DFT results

DFT-HSE06 predicts that a 2D sheet of Sc₂BiSbSe₄Te₂ (-2% equibiaxial in-plane strain) (remark: doubtful) has an IP of 4.65 eV.
DFT-r2SCAN predicts that Pb2HfSnO6 (P4/mmm) (at 10 GPa) has a cell volume per atom of 13.1 Å³ per atom.
DFT-PBE predicts that Cd₂SbCl (R3̄m, #166) has a volumetric mass density of 5.711 g cm⁻³, an average distance from each atom to its closest neighbor of 2.985 Å, an a-axis lattice constant of 4.345 Å, a length of lattice vector c of 20.39 Å and a ⟨d⟩ from the Sb site to its 6 NNs of 2.937 Å.
MACE-MPA-0 (machine-learned potential) predicts that Zn4SSeTe2 (R3m) has a cell volume per atom of 25.9 Å³ per atom.
DFT-PBEsol gives Mn₅S₈ (C2/m, #12) a mean distance between the S site and its first-shell neighbors of 2.269 Å.
In the lab, Al (Fm-3m) shows a bulk modulus of 75.2 GPa. r2SCAN+D3(BJ) predicts that dhcp aluminum has a K_0 of 96 GPa.
PBE+U gives CuIn2Al3O8 (Cm) (-1.5% biaxial strain in the (001) plane) a N(E) within ~0.4 eV of E_F of 0.051 states/eV per atom.
DFT-PBE gives Mg3CTe (Pm-3m) (-0.8% biaxial strain in the (001) plane) a strain-induced change in total energy of 1.224 meV/atom and an average in-plane stress (tensile positive) of -1.118 GPa.
revPBE+D3 predicts that ordered Sn₀.₅Ge₀.₅O₂ (P2₁/c, #14) (+1% (001) biaxial strain) has a harmonic average of the effective mass of holes over crystal directions of 1.657 mₑ.
GW (G0W0 from PBE) gives aluminium niobate (P4̄m2, #115) a calculated bandgap energy of 3.47 eV.
PET-OMAD-S (machine-learned potential) gives TiPt3Si4 (Pm) (at 6 GPa) a cell volume per atom of 14.5 Å³ per atom.
Experiment gives AlRu (Pm-3m) a volume of 13.39 Å³/atom (diffraction). DFT (LDA) predicts that B2 AlRu (Pm3̄m, #221) has a cell volume per atom of 12.9 Å³ per atom.
PW91 predicts that CsCl-type RuSi (Pm-3m) (remark: doubtful) has a N(E) within ~0.2 eV of E_F of 0.117 states/eV per atom.
DFT-r2SCAN gives Cu6ZnBi (Pmm2) a N(E) within ~0.2 eV of E_F of 0.268 states/eV per atom.
In experiments on CrO2 (P42/mnm), the saturation moment per atom is 0.67 μB (approximate). DFT-r2SCAN gives fluorite-type chromium dioxide a net spin moment of 0.67 μB/atom.
DFT-PBE gives Pb₄Sb₂O (I4/mmm, #139) a cell volume per atom of 29.1 Å³ per atom.